Simulation summary

compound, symmetry, system, theory, remark, result, measured
Th₃N₄, R3̄m, -, r2SCANh, -, theoretical least direct gap 2.83 eV, -
CuCd(SeO₃)₂, P2₁/c, -, PBE+D3, -, volume 14 Å³ per atom, "volume 14.13 Å³/atom (293 K, diffraction)"
AlTi₄N₃ MAX phase, -, -, PBE+D3, -, isotropic shear modulus 164 GPa; isotropic Young's modulus 391 GPa; isotropic Poisson's ratio 0.195; elastic constant C11 433 GPa; elastic constant C12 108 GPa; elastic constant C13 112 GPa, "shear modulus 127 GPa (polycrystal, 295 K, ultrasonic pulse-echo), Young's modulus 310 GPa (polycrystal, 295 K, ultrasonic pulse-echo), Poisson's ratio 0.22"
anatase TiO₂, -, -, "PET-MAD, harmonic, on a structure that the potential relaxed and DFT didn't", without LO-TO splitting, top optical phonon 606 cm⁻¹, "highest zone-centre phonon 639 cm⁻¹ (anatase, powder, Raman)"
CsYTe3O8, R-3, -, rVV10, -, theoretical least direct gap 3.33 eV, -
cubic double perovskite Ba₂YTaO₆, -, -, DFT (r2SCAN), -, energy of formation -3.5 eV per atom, -
SbSBr, Pnma, structure relaxed with r2SCAN+rVV10, HISS, -, theoretical band gap 2.7 eV, "optical gap 2.2 eV (approximate, light absorption)"
perovskite KCoF₃, Pm3̄m, -, vdW-DF3-opt2, -, volume 13 Å³ per atom, volume 13.49 Å³/atom (diffraction)
FeB-type MnB, -, -, r2SCAN+D4, -, spin moment of Mn 2.13 μB, -
Pb2Nb2O3(SeO3)4, C2/c, -, BEEF-vdW, -, lattice constant a 26.987 Å; lattice constant b 7.242 Å; lattice constant c 7.934 Å; cell angle β 94.40 degrees, -
SbF₃, Ama2, -, PBE+D3, -, volume 17 Å³ per atom, volume 16.76 Å³/atom (diffraction)
barium hexaferrite (BaFe₁₂O₁₉), -, -, DFT (r2SCAN), the highest of several in any direction; with HSE06's ε∞, LO phonon at Γ 723 cm⁻¹, -
SrGa2S4, Fddd, -, r2SCAN0, "of the electrons alone, at long wavelengths", refractive index 2.12; birefringence 0.189, -
Pd₃P₂S₈, P3̄m1, structure relaxed with r2SCAN+rVV10, G0W0 from HSE06, -, theoretical least direct gap 3.27 eV, -
CdCl₂, R3̄m, -, DFT (PBE), -, energy of formation -1.1 eV per atom, "formation enthalpy -391.5 kJ/mol (C19, 298.15 K)"
MgIn2S4, Imma, -, DFT (r2SCAN), -, volume 22 Å³ per atom, MgIn2S4 (Fd-3m): volume 21.80 Å³/atom (diffraction)